{"formula": "C15 MgCu₂", "measured": "volume = 14.42 Å³/atom (diffraction)", "xc": "MACE-MPA-0 (machine-learned potential)", "volume per atom [Å³/atom]": 14.6}
{"formula": "HfB2", "sg": "P6/mmm", "case": "on the lattice of TiB2", "xc": "DFT-PBE", "average DOS within approximately ±0.2 eV of the Fermi level [states/eV per atom]": 0.093}
{"formula": "Ca₂PI", "sg": "R3̄m", "case": "P = 8 GPa", "xc": "DFT-PBEsol", "frequency of the lowest Γ-point optical mode (negative values denote imaginary frequencies) [cm⁻¹]": 114.5, "directionally averaged lattice thermal conductivity κ_L at 300 K [W/(m·K)]": 6.998, "κ_L perpendicular to c at 300 K [W/(m·K)]": 7.216, "lattice thermal conductivity κ_L along c at 300 K [W/(m·K)]": 6.563, "Tr(κ_L)/3 at 300 K with zero isotopic mass variance [W/(m·K)]": 7.022}
{"formula": "wurtzite aluminum nitride", "case": "P = 6 GPa", "measured": "AlN (F-43m): highest zone-centre phonon = 646 cm⁻¹ (film, infrared spectroscopic ellipsometry)", "xc": "DFT-PBEsol", "remark": "without LO-TO splitting", "maximum zone-center phonon frequency (no LO-TO splitting) [cm⁻¹]": 738}
{"formula": "MoV2", "sg": "Fd-3m", "xc": "DFT-r2SCAN", "volume per atom [Å³/atom]": 14.2}
{"formula": "NaCl-type yttrium monosulfide", "measured": "C44 = 30 GPa, Poisson's ratio = 0.284 (single crystal, isotropic average of ultrasonic single-crystal elastic constants), longitudinal speed of sound = 5.79 km/s (from the elastic constants, on a single crystal), transverse speed of sound = 3.181 km/s (single crystal, isotropic average of ultrasonic single-crystal elastic constants), Debye temperature = 387 K (NaCl structure, from elastic constants)", "xc": "DFT-PBEsol", "second-order elastic constant C44 [GPa]": 25.00, "Poisson's ratio (Voigt–Reuss–Hill average)": 0.294, "isotropic aggregate V_P [km/s]": 5.872, "polycrystalline shear wave velocity [km/s]": 3.171, "Debye temperature from elastic constants [K]": 386.1}
{"formula": "ordered Ga₀.₂₅Al₀.₇₅N", "sg": "P4̄m2", "case": "uniaxially strained by +2% along [001]", "xc": "DFT-PBEsol", "second-order elastic constant C33 [GPa]": 293.8, "second-order elastic constant C44 [GPa]": 167.7, "strain-induced change in total energy [meV/atom]": 2.312, "uniaxial stress (+ tensile, − compressive) [GPa]": 3.625, "Poisson's ratio (Voigt–Reuss–Hill average)": 0.252, "isotropic aggregate V_P [km/s]": 9.317}
{"formula": "MgSnP", "sg": "P4/nmm", "xc": "RPBE+D3", "volume per atom [Å³/atom]": 22.5}
{"formula": "BaSrCl4", "sg": "P4/mmm", "xc": "DFT-PBE", "harmonic average of the effective mass of holes over crystal directions [mₑ]": 1.196, "ΔH_mix relative to SrCl₂ (Fm3̄m) and BaCl₂ (Fm3̄m) [meV/atom]": 7.947}
{"formula": "SrMg₂N₂", "sg": "P3̄m1", "case": "uniaxially strained by +1.6% along [112̄0]", "xc": "DFT-PBEsol", "volume per atom [Å³/atom]": 14.4}
{"formula": "tetragonal rutile tin dioxide", "case": "(001) in-plane biaxial strain of -3%", "measured": "unstrained SnO2 (P42/mnm): C33 = 449 GPa (single crystal, ultrasonic pulse superposition), C44 = 103.1 GPa (single crystal, 300 K), Poisson's ratio = 0.291 (polycrystal, 293 K)", "xc": "DFT-PBEsol", "second-order elastic constant C33 [GPa]": 409.7, "second-order elastic constant C44 [GPa]": 101.8, "strain-induced change in total energy [meV/atom]": 21.67, "average in-plane stress (tensile positive) [GPa]": -9.448, "Poisson's ratio (Voigt–Reuss–Hill average)": 0.331}
{"formula": "rock-salt SrSe", "sg": "Fm-3m", "case": "-0.75% uniaxial strain along [001]", "measured": "unstrained SrSe (Fm-3m): volume = 30.23 Å³/atom (diffraction)", "xc": "PET-OMAD-S (machine-learned potential)", "volume per atom [Å³/atom]": 29.6}
{"formula": "BaAlSiH", "sg": "P3m1", "measured": "a = 4.309 Å (powder)", "xc": "DFT-PBEsol", "ρ [g/cc]": 3.956, "mean NN distance [Å]": 2.140, "unit cell dimension a [Å]": 4.301, "cell length c [Å]": 5.069, "average distance from the Ba site to its 3 nearest neighbors [Å]": 2.556}
{"formula": "cubic aluminum antimonide", "measured": "band gap = 1.6 eV", "xc": "r2SCANh", "calculated band gap E_g [eV]": 1.95}
{"formula": "PtBiSe", "sg": "P213", "xc": "DFT-PBEsol", "volume per atom [Å³/atom]": 22.3}
{"formula": "Bi2O2Se", "sg": "I4/mmm", "case": "+1.5% biaxial strain in the (001) plane", "xc": "GW (G0W0@PBE)", "calculated minimum direct band gap [eV]": 1.824}